At the r²SCAN+U level, BBiMnO₄ in Pnma, #62 shows a B_0 of 66 GPa.
According to r2SCAN meta-GGA, Li₂O₆SnTe in Pnn2, #34 has a volume of 10.9 Å3/atom. Measurements on it find a volume of 10.89 Å³/atom (diffraction).
At the PBE+U level, O3-potassium chromium disulfide shows a frequency of the most intense infrared-active mode of 286 1/cm, an integrated molar absorption coefficient of the strongest IR line of 796 km/mol per formula unit, a ΣI_IR/V (all modes) of 12.02 km/mol per Å³, a fraction of the total IR intensity in the strongest line of 78 % and a highest zone-centre vibrational wavenumber excluding the longitudinal-optical (LO) shift of 323 1/cm.
At the r²SCAN+rVV10 level, silver thioantimonite (Ag₃SbS₃) in R3, #146 shows a volume of 23.6 Å3/atom. Experiment gives Ag3SbS3 (R3c) a volume of 21.91 Å³/atom (diffraction).
At the DFT (PBE) level, CsP₂S₆Sb in P2₁, #4 shows a volume of 29.9 Å3/atom.
According to r²SCAN+rVV10, BiBr₃O₃Y₂ in Pmmn, #59 has a volume of 20.6 Å3/atom.
According to PBEsol+DMFT at 600 K, paramagnetic, perovskite CdO₃V (double counting: following, kelvin: 600) has a PM-state E_gap (DMFT) of 0.0 eV, a m*/m_band (DMFT) of 2.1, a Sommerfeld parameter γ per f.u. in dynamical mean-field theory (DMFT) of 15.9 mJ/(mol K²), a largest long-lived local moment along one axis in paramagnetic DMFT of 0.6 Bohr magnetons and a largest DMFT instantaneous on-site magnetic moment (z component) of 1.58 Bohr magnetons.
According to r2SCAN meta-GGA, TlCdF3 in Pm-3m has a shear modulus of 23 GPa and an elastic modulus (E) of 62 GPa. Measurements on TlCdF3 (Pm-3m) find a shear modulus of 22.77 GPa (perovskite (cubic), 298 K, Hill average from single-crystal constants, Brillouin scattering).
According to vdW-DF3-opt2, AgAuBr₂Cl₂ in C2/c, #15 has a crystal density of 5.78 g cm⁻³ and a decomposition energy (negative if stable) of -3 meV per atom.
At the r²SCAN+rVV10 level, As₃Ca₂Mn₂Sb in Pmn2₁, #31 shows a crystal density of 5.07 g cm⁻³, a decomposition energy (negative if stable) of 17 meV per atom, a cohesion energy of 3.79 eV atom⁻¹ and a density of states at the Fermi energy of 0.06 per eV per atom.
At the r²SCAN+rVV10 level, Sr(OH)Cl·2H2O in Cm shows a crystal density of 2.43 g cm⁻³, a decomposition energy (negative if stable) of 25 meV per atom and a cohesion energy of 3.94 eV atom⁻¹.
According to DD-r²SCANH, c-sodium thiophosphate has a calculated energy gap of 4.49 eV. In the lab, Na3PS4 (P-421c) shows a band gap of 4.05 eV (powder, UV-vis diffuse reflectance).
At the r²SCAN+rVV10 level, Lu₂PbSe₄ in C2/m, #12 shows a volume of 28.5 Å3/atom.
At the r²SCAN+rVV10 level, rhenium heptafluoride (ReF₇) in P1̄, #2 (species: F2) shows an energy required to liberate one F₂ molecule of 3.29 eV per molecule and a first-step weight loss due to F₂ release of 6.0 %.
According to r2SCAN meta-GGA, rubidium hexafluorosilicate (Rb₂SiF₆) in P3̄m1, #164 has a calculated energy gap of 8.37 eV.
According to r2SCAN meta-GGA, B7O9Cl3 in R3 has a volume of 27.2 Å3/atom.
According to r2SCAN meta-GGA, Re₂Si₂Th in I4/mmm, #139 has a volume of 17.8 Å3/atom.
At the rev-vdW-DF2 level, AsF₇Ge in P1, #1 shows a ΔE_f of -2.29 eV atom⁻¹.
According to r²SCAN+rVV10, Cu2GaAlS4 in I-4 has a magnetization M of 0.00 μ_B/atom.
At the HSE06 hybrid DFT level, BaLa₂O₄ in Cmcm, #63 shows a calculated energy gap of 4.00 eV.
At the DFT (PBE) level, LiSi₂Y₂ in P4/mbm, #127 shows a volume of 21.4 Å3/atom.
According to r2SCAN meta-GGA, magnesium alanate (MgAl₂H₈) in P2, #3 has an electronic dielectric permittivity ε_el (r2SCAN meta-GGA) of 3.96.
According to r²SCAN+U+rVV10, LiV2O5 in Cmc21 (remark: the magnetic order is undecided) has a largest site-resolved magnetic moment of 0.62 Bohr magnetons and a μ_0M_s of 0.12 T.
At the r2SCAN meta-GGA level, Pt3B in P63/mcm shows a ΔE_f of -0.22 eV atom⁻¹.
At the r²SCAN+D4 level, H₄O₃P₂ in P1, #1 shows a magnetization M of 0.00 μ_B/atom.
At the r2SCAN meta-GGA level, TiNi6Ga in P4/mmm shows a crystal density of 8.70 g cm⁻³, a decomposition energy (negative if stable) of -3 meV per atom, a cohesion energy of 4.81 eV atom⁻¹ and a density of states at the Fermi energy of 0.59 per eV per atom.
According to r2SCAN meta-GGA, CsCo2Bi2 in I4/mmm (remark: the magnetic order is undecided) has a magnetization M of 0.00 μ_B/atom.
At the r2SCAN meta-GGA level, Cu₂O₅Se in P1̄, #2 shows a calculated energy gap of 0.69 eV.
According to r2SCAN meta-GGA, CoIrSi₂Th in P4/nmm, #129 has a B_0 of 177 GPa.
According to r2SCAN meta-GGA, K4NbO4 in I-4 has a ΔE_f of -2.04 eV atom⁻¹.
At the vdW-DF-cx level, HgF2 in P4/nmm shows a volume of 13.6 Å3/atom. In the lab, HgF2 (Fm-3m) shows a volume of 14.17 Å³/atom (diffraction).
At the HSE06 hybrid DFT level, Rb2PoCl6 in P42/m shows a calculated direct band gap of 4.65 eV.